First-principles data

When GeBiGaSe4 (I-4m2, no. 119) is calculated with PBEsol, the volume per atom is 24.0 Å3/atom.

When TiSi (Cmmm, no. 65) ((001) plane strained biaxially by +3%) is calculated with r²SCAN, the volume per atom is 14.9 Å3/atom.

When ferroelectric LiTaO3 is calculated with vdW-DF-C09, the volume per atom is 10.6 Å3/atom. Experiment gives it a volume of 10.57 Å³/atom (293 K, diffraction).

When HfZr2TaSe8 (P2/m, no. 10) is calculated with PBE+D3(BJ), the volume per atom is 23.3 Å3/atom.